Calculated properties

crystal, space group, system, functional, remark, net spin moment [Bohr magnetons per atom], experimental value
PdMnP, "Pmmn, no. 59", spins parallel, MS-PBEl, -, 0.64, -
MoCuO4, "Cmcm, no. 63", "+2.4% uniaxial strain along [100], other dimensions held", HSE03, -, 0.17, -
BiMnRb, "P4/nmm, no. 129", -, LDA, -, 0.00, -
ZrMnPt2, Pmmm, -0.5% biaxial strain in the (001) plane, PBEsol, not the ground state, 0.00, -
Pb2Al3MnY3, "P-62m, no. 189", -, LDA, -, 0.17, -
Pd3RhFe4, "P4/mmm, no. 123", -, HSE06, -, 1.95, -
Ni2SiO4 spinel, -, +3% biaxial strain in the (001) plane, PBEsol, -, 0.57, -
ReTa2S4Se2, "P3m1, no. 156", -, HSEsol, -, 0.16, -
MnFe3, "P2/m, no. 10", -, BEEF-vdW, -, 1.88, -
Y2V2O7, Fd-3m, at 6 GPa, PBEsol, -, 0.18, -
PtEu2, "Fm-3m, no. 225", -, r2SCAN, -, 4.72, -
Co6BaAs2, "P4/mmm, no. 123", -, BEEF-vdW, -, 0.97, -
CoAg2Sr2O2Se2, "I4/mmm, no. 139", -, LDA, -, 0.26, -
NbMoSeTe3, "P3m1, no. 156", -, SOGGA, -, 0.04, -
Ti3VTe8, "R-3m, no. 166", -, rev-vdW-DF2, -, 0.07, -
Sn3VSe8, "P-3m1, no. 164", -, LDA, -, 0.09, -
UCu2P2O10, C2/m, +1% biaxial strain in the (010) plane, PBEsol, -, 0.00, -
Co, "Fm-3m, no. 225", "-3% uniaxial strain along [001], other dimensions held", WC, -, 1.58, "unstrained Co (fcc, Fm-3m): saturation moment per atom = 1.7 μB (bulk phase value)"
VZrSnTe6, "Cm, no. 8", -, HSE06, -, 0.19, -
Ru2LaBaO6, "P4/mmm, no. 123", -, LDA, -, 0.00, -
Heusler FeCo2Ge, Fm-3m, -, PBEsol+SOC, -, 1.35, saturation moment per atom = 1.385 μB (full-Heusler)
Al3CuCo3, "R3m, no. 160", +3% uniaxial strain along [0001], GAM, -, 0.60, -
Cu3GeO4, I-42m, -, HSEsol, -, 0.12, -
Ni5Mn4, "I4/mmm, no. 139", +1.5% biaxial strain in the (001) plane, r2SCAN, not the ground state, 2.02, -